We ran RPBE on In2PAs in P-4m2 (remark: without LO-TO splitting) and found that its top optical phonon is 272 cm⁻¹.
We ran AM05 on HfVO₄ in Cmmm (-1.5% biaxial strain in the (001) plane) and found that its density of states within about 0.2 eV of the Fermi level is 0.558 states/eV per atom, its spin polarisation near the Fermi level is 99.99 % and its largest spin moment on one atom is 0.987 μB.
We ran GGA-PBEsol on ordered ScIn₀.₅Ga₀.₅Se₃ in R3 (remark: doubtful: the gap is so narrow that the bands may be inverted) and found that its mean electron mass is 0.43 electron masses.
We ran GGA-PBE on ScGa₂AlO₆ in R3 (R3 order with 23% unlike pairs) and found that its volume is 10.2 Å³ per atom.
When PbVN2 in R-3m is calculated with PET-OMat-S (machine-learned potential), the energy of formation is -0.07 eV per atom.
We ran PET-MAD-S 1.6 (machine-learned potential) on pyrochlore Cd₂Ta₂O₇ and found that its volume is 12.7 Å³ per atom. In the lab, it shows a volume of 12.71 Å³/atom (diffraction).
We ran GGA-PBE on a nanosheet of NiAsS₃ and found that its mean distance to the nearest neighbour is 2.321 Å, its height between the outermost atoms is 2.541 Å, its lattice constant a is 6.201 Å and its mean distance from the As site to its 4 nearest neighbours is 2.483 Å.
When cubic RbPbBr₃ in Pm-3m is calculated with GGA-PBEsol, the theoretical smallest direct gap is 1.427 eV.
When OsIrTe₄ in P2/m is calculated with rVV10, the density is 9.482 g/cm³, the mean distance to the nearest neighbour is 2.704 Å, the lattice constant a is 5.709 Å, the lattice constant b is 3.969 Å, the lattice constant c is 6.900 Å and the β of the conventional cell is 90.04 °.
When tetragonal PbTiO3 in P4mm (+1% biaxial strain in the (110) plane) is calculated with mBJ, the hole mass (harmonic mean over directions) is 0.604 m_e.
We ran r²SCAN on SrCu₂O₃ in Cmmm (at 1.5 GPa) and found that its lattice constant a is 3.915 Å, its lattice constant b is 11.46 Å, its lattice constant c is 3.471 Å, its density is 5.603 g/cm³, its mean distance to the nearest neighbour is 2.008 Å and its shortest distance from Sr to its first shell of neighbours is 2.613 Å. Measurements on SrCu2O3 (Cmmm) find a = 3.93 Å (290 K, powder X-ray diffraction, on the paper's own axes).
When CaAgAs in P6₃/mmc is calculated with SevenNet-l3i5 (machine-learned potential), the volume is 22.9 Å³ per atom. Measurements on CaAgAs (P-62m) find a volume of 21.32 Å³/atom (diffraction).
When chalcopyrite AgGaS2 in I-42d (+2% biaxial strain in the (001) plane) is calculated with HSE06@PBE, the theoretical smallest direct gap is 2.013 eV. In the lab, unstrained AgGaS2 (I-42d) shows a band gap of 2.7 eV.
We ran MACE-MPA-0 (machine-learned potential) on TaSbO₅ in I4mm (at 12 GPa) and found that its volume is 17.3 Å³ per atom.
We ran GGA-PBEsol on MnCoSn in P6₃/mmc and found that its net moment is 1.13 μB per atom. In experiments on it, the saturation moment per atom is 0.7 μB (Ni2In type).
When MgNi₄PbSi₂ in P-6m2 is calculated with GGA-PBE, the density of states within about 0.2 eV of the Fermi level is 0.295 states/eV per atom.
When Ru₂CoSn in P4/mmm is calculated with GGA-PBEsol, the density of states within about 0.4 eV of the Fermi level is 1.300 states/eV per atom, the spin polarisation near the Fermi level is -24.45 %, the largest spin moment on one atom is 1.914 μB and the energy relative to the Fm-3m order is 59.35 meV/atom.
When Mg₂Mn₃O₈ in Pmn2₁ is calculated with PBE+U, the largest spin moment on one atom is 3.120 μB.
When a nanosheet of NiO₈Cl₂ is calculated with RPBE+U, the ionization potential is 8.77 eV.
We ran PET-MAD-S 1.6 (machine-learned potential) on fcc Ir in Fm-3m and found that its shear modulus (Hill average) is 180.8 GPa, its Young's modulus (Hill average) is 444.2 GPa, its elastic constant C11 is 471.1 GPa, its elastic constant C12 is 173.7 GPa, its elastic constant C44 is 205.9 GPa and its Poisson's ratio (Hill average) is 0.229. Experimentally, it has a shear modulus of 214 GPa, a Young's modulus of 538 GPa (293 K), a C11 of 580 GPa (fcc, 298 K), a C12 of 242 GPa (single crystal, 300 K), a C44 of 270 GPa (0 K) and a Poisson's ratio of 0.26 (fcc, 298 K, annealed).
When ordered Sn₀.₁Si₀.₄Ge₀.₅ in Imm2 is calculated with LDA, the theoretical band gap is 0.26 eV.
When MoReS3Se in P3m1 is calculated with rSCAN, the theoretical band gap is 0.00 eV.
When KLi₂Mn₆O₁₂ in P-3 is calculated with PBE+U, the net moment is 1.00 μB per atom.
We ran HSE06@PBE on AlBNAs in P-6m2 (-0.5% biaxial strain in the (0001) plane) and found that its theoretical smallest direct gap is 1.281 eV.
We ran GGA-PBE on wurtzite InP in P63mc (at 0.5 GPa) and found that its theoretical band gap is 0.55 eV. Experimentally, InP (P63mc) has a band gap of 1.42 eV (nanostructure, 300 K, photoluminescence).
We ran PET-OMAD-S (machine-learned potential) on Ge3Hf3N8 in R3 (remark: without LO-TO splitting) and found that its top optical phonon is 825 cm⁻¹.
When PdMg₂ in Fm-3m is calculated with rev-vdW-DF2 (remark: without LO-TO splitting), the top optical phonon is 257 cm⁻¹.
When ordered PtGe₀.₂₅Si₀.₇₅ in Pm (-1.6% uniaxial strain along [010]) is calculated with GGA-PBE, the density of states within about 0.2 eV of the Fermi level is 0.249 states/eV per atom, the energy relative to the unstrained cell is 1.509 meV/atom and the uniaxial stress, positive in tension is -1.908 GPa.
We ran GGA-PBEsol on marcasite-type OsP₂ (-2% uniaxial strain along [100]) and found that its energy relative to the unstrained cell is 6.558 meV/atom and its uniaxial stress, positive in tension is -7.115 GPa.
We ran r²SCAN on θ-Ni₂Si in P6₃/mmc and found that its energy of formation is -0.49 eV per atom. In the lab, Ni2Si (orthorhombic, Pnma) shows a formation enthalpy of -34.1 kcal/mol (298 K).
We ran PET-OMAD-S+D3(BJ) (machine-learned potential) on Sb₂SSeTe in R3m and found that its bulk modulus is 40 GPa.
When Pt2Si3C3Sn2 in P3m1 (-2.4% biaxial strain in the (11-20) plane) is calculated with rVV10, the density of states within about 0.2 eV of the Fermi level is 0.233 states/eV per atom, the energy relative to the unstrained cell is 15.48 meV/atom and the mean in-plane stress, positive in tension is -6.815 GPa.